{"formula": "NiTa2O6", "sg": "P42/mnm", "case": "Cd substituting for Ta, 1 in 8", "xc": "DD-RSH-CAM", "calculated largest spacing between adjacent energy levels near the Fermi level [eV]": 2.390, "calculated energy separation between the highest filled and lowest empty states [eV]": 1.485, "M_tot per cell [μB]": 5, "maximum spin magnetic moment on a single atom [μB]": 1.833}
{"formula": "CsCl-type RuAl", "case": "Sb_{Al} defect, 6.25% Sb doping", "xc": "HSE12s", "density of states within about 0.4 eV of the Fermi energy [states/eV per atom]": 0.510}
{"formula": "Cu7Al3", "sg": "C2/m, monoclinic", "xc": "HSE06", "density of states within about 0.2 eV of the Fermi energy [states/eV per atom]": 0.213}
{"formula": "Ba2RhNi2", "sg": "R-3m", "xc": "PET-OMat-S (machine-learned potential)", "E_f [eV per atom]": -0.10}
{"formula": "ordered GaP0.5Sb0.5", "sg": "Pmn2_1, orthorhombic", "xc": "PET-OMAD-S (machine-learned potential)", "E_f [eV per atom]": -0.21}
{"formula": "Pb3S2Se", "sg": "Immm, orthorhombic", "xc": "LAK", "remark": "doubtful", "effective mass of electrons [m_0]": 0.20}
{"formula": "MnWIr6", "sg": "P-6m2, hexagonal", "xc": "HSE06", "remark": "not the ground state", "calculated band-gap energy [eV]": 0.00}
{"formula": "TiMnFe4", "sg": "F-43m, cubic", "case": "neutral V_{Mn} defect, 24-atom supercell, referenced to the pure elements", "xc": "TM", "remark": "doubtful: it includes the strain energy of another functional's geometry", "formation energy [eV]": 3.45}
{"formula": "NbAu2", "sg": "P6/mmm, hexagonal", "case": "Zr_{Nb} defect, on 1 of 9 sublattice sites", "xc": "LDA", "density of states within about 0.4 eV of the Fermi energy [states/eV per atom]": 0.359}
{"formula": "Ti3Bi", "sg": "Pm-3n, cubic", "case": "neutral V_{Ti} defect, supercell of 32 atoms", "xc": "r2SCAN", "average outward relaxation of the first-neighbor shell around the defect [Å]": 0.015, "maximum host-atom displacement [Å]": 0.126}
{"formula": "Sr2OTe", "sg": "P4/nmm", "case": "P substituting for Te, 1 in 8", "xc": "r2SCAN", "M_tot per cell [μB]": 1}
{"formula": "LiSr2RuO6 (100)", "sg": "I4/m, tetragonal", "case": "10.9 Å slab", "xc": "PBEsol+DMFT", "highest long-lived on-site d-electron moment in the paramagnetic (PM) phase [μB]": 1.342, "largest instantaneous d-shell magnetic moment [μB]": 2.017}
{"formula": "Bi3SbS8", "sg": "Cm, monoclinic", "xc": "rev-vdW-DF2", "remark": "doubtful", "harmonic average of the effective mass of holes over crystal directions [m_0]": 0.305}
{"formula": "IrPtCuAl", "sg": "F-43m, cubic", "case": "Au_{Pt} defect, on 1 of 8 sublattice sites", "xc": "HSE06", "density of states within about 0.4 eV of the Fermi energy [states/eV per atom]": 0.229}
{"formula": "chalcopyrite AgAlS2", "case": "B_{Al} defect, on 1 of 10 sublattice sites", "xc": "PBEsol", "energy of substitution [eV]": 2.06}
{"formula": "MgTl2SnS4", "sg": "I-42m, tetragonal", "case": "Bi_{Sn} defect, on 1 of 4 sublattice sites", "xc": "r2SCAN", "calculated energy separation between the highest filled and lowest empty states [eV]": 0.299}
{"formula": "Hf2GeSb", "sg": "R3m, rhombohedral", "case": "neutral V_{Ge} defect, 28-atom supercell, referenced to the pure elements", "xc": "BEEF-vdW", "remark": "doubtful: it includes the strain energy of another functional's geometry", "formation energy [eV]": 2.63}
{"formula": "ScInGaN3", "sg": "C2", "case": "neutral O interstitial, 36-atom cell, from the pure elements", "xc": "OFR2", "remark": "doubtful: it includes the strain energy of another functional's geometry", "formation energy [eV]": 0.00}
{"formula": "IrPtSi4", "sg": "Fddd, orthorhombic", "case": "Ga_{Si} defect, on 1 of 16 sublattice sites", "xc": "BEEF-vdW", "density of states within about 0.4 eV of the Fermi energy [states/eV per atom]": 0.249}
{"formula": "RbKCaH4", "sg": "I4mm", "case": "neutral Ca vacancy, 35-atom cell", "xc": "PBEsol", "M_tot per cell [μB]": 2, "maximum spin magnetic moment on a single atom [μB]": 0.268}
{"formula": "La2ScPd4Si3", "sg": "C222", "case": "As substituting for Si (5-fold site), 1 in 9", "xc": "HSE06", "density of states within about 0.4 eV of the Fermi energy [states/eV per atom]": 0.458}
{"formula": "Rb2MgCl2Br2", "sg": "I4/mmm, tetragonal", "xc": "TASK", "effective mass of electrons [m_0]": 0.49}
{"formula": "ScNi4As2", "sg": "P42/mnm", "case": "(001) surface, 9.3 Å film", "xc": "r2SCAN", "surface energy γ [J/m2]": 1.72}
{"formula": "SrZnO2", "sg": "P3_121, trigonal", "xc": "HSE06", "calculated largest spacing between adjacent energy levels near the Fermi level [eV]": 3.855, "calculated energy separation between the highest filled and lowest empty states [eV]": 3.855, "lab value": "SrZnO2 (Pnma): band gap = 3.95 eV (nanostructure, optical absorption edge)"}
{"formula": "InCrO3", "sg": "R-3, rhombohedral", "xc": "HSE06", "calculated largest spacing between adjacent energy levels near the Fermi level [eV]": 3.502, "calculated energy separation between the highest filled and lowest empty states [eV]": 3.502, "maximum spin magnetic moment on a single atom [μB]": 2.886, "lab value": "InCrO3 (Pnma): ordered moment = 2.5 μB (for Cr, 1.5 K, neutron powder diffraction)"}
{"formula": "Ga4Al3P3As4", "sg": "Imm2, orthorhombic", "case": "neutral V_{Al} defect (site 3 of 3), supercell of 28 atoms", "xc": "r2SCAN", "average outward relaxation of the first-neighbor shell around the defect [Å]": -0.024, "maximum host-atom displacement [Å]": 0.075}
{"formula": "lithium niobate-type MgTiO3", "xc": "rigid-ion Morse (force field)", "remark": "without LO-TO splitting", "maximum zone-center phonon frequency (no LO-TO splitting) [cm⁻¹]": 822, "lab value": "MgTiO3 (R-3): highest zone-centre phonon = 714 cm⁻¹ (powder, 293 K, Raman spectroscopy)"}
{"formula": "HfZr2Ga2", "sg": "P4/mbm, tetragonal", "case": "Zn_{Ga} defect, on 1 of 12 sublattice sites", "xc": "r2SCAN", "energy of substitution [eV]": 1.11}
{"formula": "Ra2LaMoO6", "sg": "I4/mmm, tetragonal", "case": "F_{O} defect, on 1 of 18 sublattice sites", "xc": "PBEsol", "density of states within about 0.4 eV of the Fermi energy [states/eV per atom]": 0.457}
{"formula": "Y3PtIn5", "sg": "P-62m, hexagonal", "xc": "PBEsol", "V/N [Å³/atom]": 23.3}
{"formula": "β-As2Te3", "sg": "R-3m", "case": "Nb substituting for Te (6-fold site), 1 in 21", "xc": "r2SCAN+D3(BJ)", "mean dopant–neighbour distance over the 6 closest atoms [Å]": 2.747}
{"formula": "Cu3Au-type Pd3Sn", "case": "Ru_{Sn} defect, on 1 of 8 sublattice sites", "xc": "r2SCAN+rVV10", "remark": "doubtful: the moment doesn't fit the electron count, so bands are partly filled on this k-mesh", "calculated energy separation between the highest filled and lowest empty states [eV]": 0.000}